Computed values

According to hybrid DFT (HSE06), CaCd2Zn2Te5 [R3m] (+1.5% uniaxial strain along [0001]) has a lowest Γ-point phonon frequency excluding acoustic modes (imaginary reported as negative) of 15.14 cm⁻¹. At the hybrid DFT (HSE06) level, trigonal CuLaMgP2 [P3m1] shows a lowest Γ-point phonon frequency excluding acoustic modes (imaginary reported as negative) of 98.45 cm⁻¹. At the DFT (r2SCAN) level, layered LiCoO2 [R-3m] (+1.2% uniaxial strain along [1-100]) shows a lowest Γ-point phonon frequency excluding acoustic modes (imaginary reported as negative) of 233.9 cm⁻¹, an average κ_L at 300 K of 29.97 W/mK, a phonon thermal conductivity perpendicular to the c-axis at 300 K of 40.97 W/mK, a c-axis lattice thermal conductivity at 300 K of 7.968 W/mK and an orientation-averaged phonon thermal conductivity at 300 K for isotopically pure material of 30.61 W/mK. Experimentally, unstrained LiCoO2 (R-3m) has a thermal conductivity of 4 W/(m K) (polycrystal, 280 K, steady-state). At the PET-OMAD-S (machine-learned potential) level, Cd2ZnS2Te [P3m1] shows a lowest Γ-point phonon frequency excluding acoustic modes (imaginary reported as negative) of 33.08 cm⁻¹. According to hybrid DFT (HSE06), tetragonal AuAg2Ti [I4/mmm] (remark: doubtful: it relaxed to a cell whose proportions differ from the given one's by over 8%) has a lowest Γ-point phonon frequency excluding acoustic modes (imaginary reported as negative) of 87.69 cm⁻¹. At the DFT (r2SCAN) level, LaLu3N2Se2F2 [Cm] (+1% biaxial strain in the (010) plane, other dimensions held) shows a lowest Γ-point phonon frequency excluding acoustic modes (imaginary reported as negative) of 64.49 cm⁻¹, an average electronic part of the relative permittivity of 5.479 and a directionally averaged long-wavelength refractive index of 2.341. At the MACE-MPA-0 (machine-learned potential) level, trigonal SnLaSbO6 [P312] shows a lowest Γ-point phonon frequency excluding acoustic modes (imaginary reported as negative) of 113.3 cm⁻¹. According to SOGGA, cubic CrC (chromium monocarbide) [Fm-3m] (ε_biax = +0.8% in the (110) plane) has a lowest Γ-point phonon frequency excluding acoustic modes (imaginary reported as negative) of 480.2 cm⁻¹. According to PET-MAD-S 1.6 (machine-learned potential), rhombohedral KHCl2 [R-3m] has a lowest Γ-point phonon frequency excluding acoustic modes (imaginary reported as negative) of 89.98 cm⁻¹. According to DFT (r2SCAN), cubic Ca4Po3Te [Pm-3m] (under biaxial strain of +3.6% in the (001) plane, other dimensions fixed) has a lowest Γ-point phonon frequency excluding acoustic modes (imaginary reported as negative) of 42.40 cm⁻¹, an average electronic part of the relative permittivity of 6.376 and a directionally averaged long-wavelength refractive index of 2.525. At the PET-OMAD-S (machine-learned potential) level, rhombohedral Au3In2Sb5 [R3m] shows a lowest Γ-point phonon frequency excluding acoustic modes (imaginary reported as negative) of 12.59 cm⁻¹. At the DFT-PBEsol level, delafossite silver indium oxide [R-3m] ([1-100] axis strained by +2.4%, remaining dimensions unchanged) shows a lowest Γ-point phonon frequency excluding acoustic modes (imaginary reported as negative) of 84.71 cm⁻¹.